Simulation summary

Crystal	Space group	System	Theory	Remark	Result	measured
SrHfPtAs2	I-4m2	-	PBEsol	-	lowest optical phonon at the zone centre (negative if imaginary) 44.00 cm⁻¹	-
Ca6ZrSe8	Fm-3m	-1.2% biaxial strain in the (111) plane	PBEsol	-	lowest optical phonon at the zone centre (negative if imaginary) 71.41 cm⁻¹; mean electronic relative permittivity 6.298; long-wavelength refractive index (mean over directions) 2.510	-
monoclinic Ba₃SrAu₂O₄Br₂	Cm	-	r²SCAN	-	hole mass (harmonic mean over directions) 5.279 m_e	-
monoclinic W₂TiC₂Si	Cm	-	SevenNet-l3i5 (machine-learned potential)	doubtful: it relaxed to a cell whose proportions differ from the given one's by over 8%	volume 12.0 Å³/atom	-
tetragonal diplatinum silicide	-	-	MS-B86bl	-	density of states within about 0.2 eV of the Fermi level 0.249 states/eV per atom; mean Fermi velocity 10.44 10⁵ m/s	-
Ga5P2As3	Imm2	-	PET-OMat-S+D3(BJ) (machine-learned potential)	-	lowest optical phonon at the zone centre (negative if imaginary) 63.87 cm⁻¹; mean lattice thermal conductivity at 300 K 28.27 W/(m K); mean lattice thermal conductivity at 300 K with a single isotope of each element 28.75 W/(m K)	-
tetragonal Nb₂AlMo intermetallic	P4/mmm	-	PBEsol	-	volume 16.5 Å³/atom	-
LaZn2Ge2	C2/m	-	rVV10	-	density of states within about 0.2 eV of the Fermi level 0.399 states/eV per atom	-
tetragonal NbZn₂Si (niobium zinc silicide)	P4/mmm	-	MS2	-	density of states within about 0.2 eV of the Fermi level 0.488 states/eV per atom; mean Fermi velocity 5.618 10⁵ m/s	-
L12 Mn₃Ge	Pm3̄m	-	PBEsol	-	density of states within about 0.2 eV of the Fermi level 1.125 states/eV per atom; mean Fermi velocity 1.857 10⁵ m/s; spin polarisation near the Fermi level 63.16 %; largest spin moment on one atom 1.688 μB	ordered moment = 0.87 μB (powder, for Mn, saturation magnetisation per Mn)
NaGaAs	C2/m	-	r²SCAN	without LO-TO splitting	top optical phonon 263 cm-1	-
tetragonal La₃Zn₂Ga intermetallic	P4/mmm	(100) biaxial strain, ε = +1.5%	rMS-RPBEl	-	density of states within about 0.2 eV of the Fermi level 1.067 states/eV per atom	-
orthorhombic Ti₂CuB₂ (titanium copper boride)	Cmmm	-	PET-OMAD-S (machine-learned potential)	-	shear modulus (Hill average) 122.7 GPa; Young's modulus (Hill average) 298.9 GPa; Poisson's ratio (Hill average) 0.218; longitudinal speed of sound in a polycrystal 7.742 km/s; transverse speed of sound in a polycrystal 4.649 km/s; elastic Debye temperature 697.4 K	-
tetragonal Mg₃Zn₂Te₅ (magnesium zinc telluride)	I4̄m2	uniaxial strain ε = +2.25% along [001]	r²SCAN	doubtful: two programs disagree under PBEsol	lowest optical phonon at the zone centre (negative if imaginary) 34.89 cm⁻¹; birefringence (extraordinary less ordinary index) -0.019	-
monoclinic calcium metavanadate (CaV₂O₆)	C2/m	(001) biaxial strain, ε = -3%	r²SCAN	doubtful: two programs disagree under PBEsol	lattice constant a 9.809 Å	CaV2O6 (C2/m): a = 10.049, b = 3.671, c = 7.033 Å (powder XRD, on the paper's own axes)
normal spinel Mg2TiO4	Fd-3m	-	SCAN+rVV10	-	volume 10.4 Å³/atom	-
cubic calcium hexafluorotitanate (CaTiF₆)	Fm3̄m	-	r²SCAN+rVV10+SOC	-	calculated band gap 5.38 eV	-
CaCuSiGe2	I4mm	-	PET-OMat-S (machine-learned potential)	-	lowest optical phonon at the zone centre (negative if imaginary) 105.3 cm⁻¹	-
tetragonal Ta₄NiCo intermetallic	I422	uniaxial strain ∥ [001]: +1.5%, transverse dimensions constant	revTPSS	-	density of states within about 0.2 eV of the Fermi level 0.960 states/eV per atom	-
rhombohedral zinc oxide (ZnO)	R3m	-	r²SCAN+D4	-	calculated band gap 1.22 eV	ZnO (wurtzite, P63mc): band gap = 3.44 eV (direct, low temperature)
orthorhombic B₂NP	Pmn2₁	-	r²SCAN	-	hole mass (harmonic mean over directions) 0.349 m_e	-
tetragonal CuCd₂GaO₄ (copper cadmium gallium oxide)	I4̄2m	-	MACE-MPA-0 (machine-learned potential)	without LO-TO splitting	top optical phonon 568 cm-1	-
MgCdSeTe	R3m	on the lattice of MgZnSeTe	HSE06	-	calculated band gap 2.02 eV	-
cubic AgRhPdZn intermetallic	F4̄3m	-	PBEsol	-	bulk modulus 173 GPa	-
trigonal LaSn₂ intermetallic	P3̄m1	constrained to the SrSn₂ lattice	r²SCAN	-	density of states within about 0.2 eV of the Fermi level 1.077 states/eV per atom; mean Fermi velocity 4.251 10⁵ m/s; Drude plasma energy (mean over directions) 4.585 eV; Drude plasma energy (in the basal plane) 4.620 eV; Drude plasma energy (along c) 4.513 eV; resistivity times mean free path, ρλ (mean over directions) 12.30 10⁻¹⁶ Ω m²	-
polar orthorhombic hafnium oxide	Pca2₁	-	r²SCAN	-	volume 11.1 Å³/atom	HfO2 (P21/c): volume = 11.53 Å³/atom (diffraction)
MnFe5	F-43m	at 5 GPa	PBEsol	-	calculated band gap 0.00 eV	-
orthorhombic VMo intermetallic	Imma	-	r²SCAN	-	volume 14.4 Å³/atom	-
monoclinic Ag₂HgSiSSe₃	Cm	-	r²SCAN	-	mean electron mass 0.14 m_e	-
monoclinic WPtS₂Se₂	C2/m	-	r²SCAN	-	density of states within about 0.2 eV of the Fermi level 0.427 states/eV per atom	-
NiCu	Pm-3m	-	r²SCAN	-	volume 10.9 Å³/atom	-
orthorhombic scandium tantalate (ScTaO₄)	Pnc2	-	PBEsol	without LO-TO splitting	top optical phonon 842 cm-1	-